Computed values

| crystal | symmetry | system | method | result | measured |
|---|---|---|---|---|---|
| tetragonal MgCoGe | P4/nmm | (001) surface | RPBE | H adsorption energy (RPBE) 0.25 eV; N adsorption energy (RPBE) 0.55 eV; difference in energy of adsorption (H minus N) at the GGA-RPBE level -0.30 eV | - |
| triclinic Tl2SiSe3 | P-1 | - | DD-RSH-CAM with spin-orbit coupling | calculated DD-RSH-CAM direct–fundamental gap difference Eg,dir − Eg 0.11 eV | - |
| hexagonal BaScCu4 | P6/mmm | (0001) surface | r²SCAN | surface energy 0.83 J m-2 | - |
| +0.5% strained H-Si(O)(O)-O-Si-CH3 dimer | - | - | PBE | E_strain + E_steric 0.56 eV per dimer | - |
| tetragonal Ca2ZnGe2O7 | P-42_1m | ion: Mn2+ | r2SCAN+U, scaled to measurement | Mn²⁺ luminescence energy from r2SCAN+U 2.43 eV | - |
| tetragonal SrNi2Ge2 | I4/mmm | - | r²SCAN | volume per atom 17.8 Å³/atom | - |
| trigonal ordered BTe0.5Se0.5 | P-3m1 | - | HSE06+D3 | total magnetic moment per atom 0.00 μB per atom | - |
| tetragonal Ba3Ga2O5Br2 | I4/mmm | - | HSE06 | calculated minimum direct band gap 2.94 eV | - |
| monoclinic TcNi3Ge4 | Pm | - | r²SCAN | total magnetic moment per atom 0.00 μB per atom | - |
| Ca2PtIn | Fm-3m | - | PBE | volume per atom 24.5 Å³/atom | - |
| GaSb, doped with 10^18.6 cm⁻³ Zn, grown at 675 °C with anion share 0.85 and 10^−3 bar of hydrogen, annealed at 400 °C | - | - | VASP (PBEsol with hybrid band edges) | log₁₀ of the free-hole density nh in cm⁻³ 18.63; acceptor level measured from the valence-band edge 0.0107 eV; supersaturation (μ − μ_sat) -0.825 eV | - |
| orthorhombic Ba2ScRh3 | Immm | - | a learned potential, which relaxed it where DFT didn't | MLIP equilibrium volume V0 24.31 Å³/atom; formation energy E_f from a purely MLIP-based relaxation -0.301 eV per atom; ΔE_hull from MLFF-only structural relaxation 167 meV atom⁻¹ | - |
| orthorhombic MnFeP | - | - | PBE | volumetric mass density 6.98 g cm⁻³; signed distance to the hull of all other phases (positive above) -27 meV atom⁻¹; cohesive energy of the solid 4.66 eV per atom; D(EF) 0.87 per eV per atom | - |
| trigonal RhTeI | P3m1 | - | r2SCAN+rVV10 | calculated electronic band gap 0.08 eV | - |
| GaN: the GaN(10−10) surface with 2 N and 4 H added, structure 6be60b | - | - | Our DFT code (PBEsol) | energy change from the start 0.00 eV | - |
| MgO: MgO with 1 B, 1 C and 1 H added, and 1 O removed, in charge state +2, structure 7baf54 | - | - | Our DFT code (PBEsol) | energy change from the start -0.06 eV | - |
| trigonal Am2O2(CN2) | P-3m1 | - | r²SCAN | ΔEf -1.94 eV per atom | - |
| ZrPdGe | Pnma | - | HSE06 | calculated electronic band gap 0.00 eV | - |
| trigonal RbHo3Al10C10 | P-3m1 | - | r²SCAN | volume per atom 13.1 Å³/atom | - |
| hexagonal Mo2Ni3Si | P6_3/mmc | - | r²SCAN | ΔEf -0.34 eV per atom | - |
| tetragonal Mo5Si3 | I4/mcm | (101) surface | r2SCAN+rVV10 | surface energy 2.75 J m-2 | - |
| B2 TiOs | - | - | PBE | ΔEf -0.70 eV per atom | - |
| Al-doped 4H-SiC (N_Al = 10^19.95 cm⁻³, T_growth = 2000 °C, anion share = 1) | - | - | Our DFT code (r2SCAN) | log₁₀ of the free-hole density nh in cm⁻³ 19.32; acceptor level measured from the valence-band edge 0.160 eV; log10 of the solubility limit in cm⁻³ 20.47; supersaturation (μ − μ_sat) -0.521 eV | - |
| tetragonal LaReSi | P4/nmm | - | r²SCAN | volumetric mass density 8.81 g cm⁻³; cohesive energy of the solid 5.76 eV per atom; D(EF) 0.771 per eV per atom | - |
| cubic zinc dioxide | - | - | HSE06 | calculated minimum direct band gap 4.64 eV | - |
| hexagonal Ba3PN | P6_3/mmc | (10-10) surface | r2SCAN+rVV10 | surface energy 0.52 J m-2 | - |
| hexagonal RbPbBiF6 | P-6 | - | r²SCAN | total magnetic moment per atom 0.00 μB per atom | - |
| rhombohedral Cs2CeB6O12 | R-3 | - | HSE06 | calculated electronic band gap 4.11 eV | - |
| orthorhombic NaInGeO4 | Pnma | - | r2SCAN+rVV10, averaged at 300 K | direction-averaged hole mass 3.81 m0 | - |
| KCoO2 | I-42d | - | r2SCAN+U | volume per atom 15.7 Å³/atom | KCoO2 (P4/nmm): volume = 14.36 Å³/atom (diffraction) |
| monoclinic CsTl2F3 | P2_1/m | - | r2SCAN+rVV10 | ΔEf -2.21 eV per atom | - |
| tetragonal Sc2CO | I4_1/amd | - | r²SCAN | total magnetic moment per atom 0.00 μB per atom | - |